{"formula": "FeIr", "sg": "Pm-3m, No. 221", "xc": "r2SCAN meta-GGA", "site magnetic moment (max.) [μB]": 3.35, "magnetization [T]": 0.00, "absolute DOS spin polarization at EF [%]": 0.00, "magnetic energy difference ΔE = E_other − EFM (lowest-energy other order) [meV per magnetic atom]": -137.8}
{"formula": "1T-NbTe2", "xc": "r2SCAN+rVV10", "remark": "the magnetic order is undecided", "site magnetic moment (max.) [μB]": 0.21, "magnetization [T]": 0.00, "absolute DOS spin polarization at EF [%]": 0.00, "magnetic energy difference ΔE = E_other − EFM (lowest-energy other order) [meV per magnetic atom]": -2}
{"formula": "Fe4Si", "sg": "I4/m", "xc": "r2SCAN meta-GGA", "site magnetic moment (max.) [μB]": 2.62, "magnetization [T]": 2.013, "absolute DOS spin polarization at EF [%]": 26, "magnetic energy difference ΔE = E_other − EFM (lowest-energy other order) [meV per magnetic atom]": 154}
{"formula": "orthorhombic SnTi3", "xc": "r2SCAN meta-GGA", "site magnetic moment (max.) [μB]": 0.91, "magnetization [T]": 0.00, "absolute DOS spin polarization at EF [%]": 0.00, "magnetic energy difference ΔE = E_other − EFM (lowest-energy other order) [meV per magnetic atom]": -33}
{"formula": "Mn3NiZr2", "sg": "R-3m, No. 166", "xc": "r2SCAN meta-GGA", "site magnetic moment (max.) [μB]": 3.23, "magnetization [T]": 0.90, "absolute DOS spin polarization at EF [%]": 14, "magnetic energy difference ΔE = E_other − EFM (lowest-energy other order) [meV per magnetic atom]": 38}
{"formula": "Cu2InY6", "sg": "Immm, No. 71", "xc": "r2SCAN meta-GGA", "site magnetic moment (max.) [μB]": 0.04, "magnetization [T]": 0.02, "absolute DOS spin polarization at EF [%]": 19}
{"formula": "Fe12GaSi3", "sg": "R-3m", "xc": "r2SCAN meta-GGA", "site magnetic moment (max.) [μB]": 2.66, "magnetization [T]": 1.755, "absolute DOS spin polarization at EF [%]": 45, "magnetic energy difference ΔE = E_other − EFM (lowest-energy other order) [meV per magnetic atom]": 60}
{"formula": "NiPd2", "sg": "I4/mmm, No. 139", "xc": "r2SCAN meta-GGA", "site magnetic moment (max.) [μB]": 1.08, "magnetization [T]": 0.46, "absolute DOS spin polarization at EF [%]": 73, "magnetic energy difference ΔE = E_other − EFM (lowest-energy other order) [meV per magnetic atom]": 27}
{"formula": "Ge5La8Rh", "sg": "I-4, No. 82", "xc": "r2SCAN meta-GGA", "remark": "the magnetic order is undecided", "site magnetic moment (max.) [μB]": 0.02, "magnetization [T]": 0.02, "absolute DOS spin polarization at EF [%]": 1}
{"formula": "Fe3Ge", "sg": "Fm-3m, No. 225", "xc": "r2SCAN meta-GGA", "site magnetic moment (max.) [μB]": 2.71, "magnetization [T]": 1.758, "absolute DOS spin polarization at EF [%]": 47, "magnetic energy difference ΔE = E_other − EFM (lowest-energy other order) [meV per magnetic atom]": 96, "experimental value": "saturation moment per atom = 1.323 μB (saturation magnetisation); Fe3Ge (Pm-3m): ordered moment = 2.2 μB (for Fe, by magnetisation measurements)"}
{"formula": "Fe5Ni4", "sg": "I4/mmm, No. 139", "xc": "r2SCAN meta-GGA", "site magnetic moment (max.) [μB]": 2.95, "magnetization [T]": 1.94, "absolute DOS spin polarization at EF [%]": 58, "magnetic energy difference ΔE = E_other − EFM (lowest-energy other order) [meV per magnetic atom]": 34}
{"formula": "Co4GeMn3", "sg": "I4/mmm, No. 139", "xc": "r2SCAN meta-GGA", "site magnetic moment (max.) [μB]": 3.09, "magnetization [T]": 1.652, "absolute DOS spin polarization at EF [%]": 91, "magnetic energy difference ΔE = E_other − EFM (lowest-energy other order) [meV per magnetic atom]": 105}
{"formula": "FeGaMn", "sg": "P6_3/mmc, No. 194", "xc": "r2SCAN meta-GGA", "site magnetic moment (max.) [μB]": 3.49, "magnetization [T]": 1.746, "absolute DOS spin polarization at EF [%]": 70, "magnetic energy difference ΔE = E_other − EFM (lowest-energy other order) [meV per magnetic atom]": 29}
{"formula": "FeN", "sg": "F-43m", "xc": "r2SCAN meta-GGA", "site magnetic moment (max.) [μB]": 3.18, "magnetization [T]": 0.00, "magnetic energy difference ΔE = E_other − EFM (lowest-energy other order) [meV per magnetic atom]": -261}
{"formula": "Fe6Ge4Zr", "sg": "R-3m, No. 166", "xc": "r2SCAN meta-GGA", "site magnetic moment (max.) [μB]": 2.72, "magnetization [T]": 0.00, "absolute DOS spin polarization at EF [%]": 0.00, "magnetic energy difference ΔE = E_other − EFM (lowest-energy other order) [meV per magnetic atom]": -14}
{"formula": "NaNiO4Sb", "sg": "Imma, No. 74", "xc": "r2SCAN meta-GGA", "site magnetic moment (max.) [μB]": 1.65, "magnetization [T]": 0.00, "magnetic energy difference ΔE = E_other − EFM (lowest-energy other order) [meV per magnetic atom]": -7}